DFT-PBEsol run on NaSc3Bi2Te2 in R-3m finished: phonon-limited resistivity along the most conductive direction at 300 K = 31.87 μΩ·cm, maximum-to-minimum directional resistivity ratio = 5.72, resistivity due to phonon scattering at 77 K, calculated with Ziman's formula = 7.04 μΩ·cm, relative temperature coefficient of the electron-phonon resistivity, d(ln ρ)/dT, at 300 K = 0.36 % per K, Drude scattering time τ at 300 K = 26.8 fs, plasma frequency (PBEsol) = 2.04 eV
hybrid DFT (HSE06) run on TbPd₂Bi in Fm-3m (remark: 4f levels left out) finished: computed energy gap = 0.00 eV
hybrid DFT (HSE06) run on lithium indate (LiInO₂) in I4₁/amd finished: computed Eg (direct) = 4.15 eV, crystallographic density Dx = 5.84 g/cm³, decomposition energy (negative if stable) = -36 meV/atom
rev-vdW-DF2 run on GeBr₅Cl in P1 finished: computed energy gap = 1.94 eV
DFT-PBE run on NbRu₂ in Immm finished: heat of formation = 0.00 eV per atom
r2SCAN+rVV10 run on NaBeBO₃ in P6₃/m finished: static dielectric constant = 5.0
r2SCAN+rVV10 run on VO2(ClO2) in Cmc21 finished: crystallographic density Dx = 3.06 g/cm³, decomposition energy (negative if stable) = 237 meV/atom, cohesive energy of the solid = 4.21 eV per atom
DFT (r2SCAN) run on LuMnSb in R3m finished: V/N = 22.6 Å³/atom
r2SCAN+rVV10 run on mercuric tellurite (HgTeO₃) in P2₁ finished: heat of formation = -0.83 eV per atom; vs measured: HgTeO3 (phase not stated): formation enthalpy -0.91542 eV/atom
DFT (r2SCAN) run on Ni3Pb2S2 in R-3m finished: V/N = 17.8 Å³/atom; vs measured: volume 17.51 Å³/atom (diffraction)
DFT-PBEsol run on SrZn₂ in Imma finished: square-wire resistivity ρ (w = 8 nm, T = 300 K) = 59.4 μΩ·cm
HSE06+D3 run on LaI3 in Cmcm finished: computed Eg (direct) = 2.74 eV, computed fundamental gap including spin–orbit effects = 2.14 eV, crystallographic density Dx = 5.89 g/cm³, decomposition energy (negative if stable) = -201 meV/atom; vs measured: band gap 3.3 eV, density 5.63 g/cm³
HSE06+D3 run on Cd(NH3)I in R-3m finished: net magnetic moment μ = 0.00 Bohr magnetons per atom
a symmetry test for piezoelectricity run on LiBaBr₃ in Cmcm finished: magnitude of d33 along [001] = 0.0 pC/N, highest piezoelectric coupling k² for thickness-longitudinal vibration = 0.0 %, maximum longitudinal piezoelectric strain coefficient = 0.0 pC/N, maximum longitudinal piezoelectric stress coefficient = 0.00 C/m2, highest longitudinal piezoelectric g constant = 0 mV m/N, piezoelectric d coefficient for hydrostatic loading = 0.0 pC/N
hybrid DFT (HSE06) run on titania-II in Pbcn finished: computed Eg (direct) = 4.27 eV; vs measured: TiO2 (anatase, I41/amd): smallest direct gap 3.5 eV
DFT (r2SCAN) run on palmierite-type Ba₃Nb₂O₈ in R-3m finished: crystallographic density Dx = 5.32 g/cm³, cohesive energy of the solid = 6.37 eV per atom
anisotropic Eliashberg theory in PBEsol run on CaNbN₂ in R-3m finished: Tc obtained by solving the anisotropic Eliashberg equations = 20.2 K
r2SCAN+rVV10 run on ordered GeTe₀.₅Se₀.₅ in P2₁/c finished: V/N = 26.3 Å³/atom
vdW-DF3-opt2 run on MgGaCl3 in R-3 finished: V/N = 25.4 Å³/atom
DFT (r2SCAN) run on K₂LiGaF₆ in P4/mmm finished: electronic dielectric constant = 2.10, lowest optical phonon frequency at Γ = 84 cm-1, max. Gamma-point phonon frequency (incl. LO/TO splitting) = 587 cm-1, mean polar phonon frequency = 118 cm-1
hybrid DFT (HSE06) run on ZnAlAsSe in R3m finished: computed Eg (direct) = 2.36 eV, crystallographic density Dx = 4.44 g/cm³, decomposition energy (negative if stable) = 4 meV/atom
hybrid DFT (HSE06) run on Cs₂KSbCl₆ in Fm-3m finished: computed energy gap = 4.20 eV
DFT-PBEsol run on La₂Cu₂I in P-6m2 finished: electrical resistivity at 300 K = 81.0 μΩ·cm
r2SCAN, of the electrons alone, at long wavelengths run on ScAl₂CON in R-3m finished: index of refraction (n) = 2.589, linear birefringence = 0.212
r2SCAN+D4 run on mercury(I) tungstate (Hg₂WO₄) in C2/c finished: minimum VB1–VB2 splitting over states near the VBM = 0.71 eV, smallest principal effective mass of holes = 0.42 m₀, effective hole mass mh* along the direction of largest mass = 1.18 m₀, energy separation between the highest and second-highest valence bands at the VBM k-point = 0.93 eV
r2SCAN+rVV10 run on ZnIBr in Cc finished: crystallographic density Dx = 4.63 g/cm³, decomposition energy (negative if stable) = 9 meV/atom, cohesive energy of the solid = 2.37 eV per atom
hybrid DFT (HSE06) run on NaGe₃P₃ in Pmc2₁ finished: computed energy gap = 1.76 eV; vs measured: band gap 2.06 eV (powder, diffuse reflectance)
r2SCAN, of the electrons alone run on RbVTeO₆ in Ima2 finished: linear birefringence = 0.098, index of refraction (n) = 2.104
DFT (r2SCAN) run on Pb₂YTaO₆ in Fm-3m finished: heat of formation = -2.52 eV per atom
r2SCAN+U run on Li₂CrO₃ in Fddd finished: largest local moment = 1.67 μ_B, saturation magnetisation μ_0M_s = 0.00 T, energy gain of the FM state over the most stable alternative spin configuration = -9 meV per magnetic atom
DFT (r2SCAN) run on Ho₂Ag₃Cd₂Al in R-3m (remark: 4f moments left out) finished: net magnetic moment μ = 0.00 Bohr magnetons per atom
DFT (r2SCAN) run on ScRu6P4 in P-6m2 finished: crystallographic density Dx = 8.58 g/cm³, decomposition energy (negative if stable) = -4 meV/atom, cohesive energy of the solid = 5.82 eV per atom, DOS at the Fermi level = 0.38 per eV per atom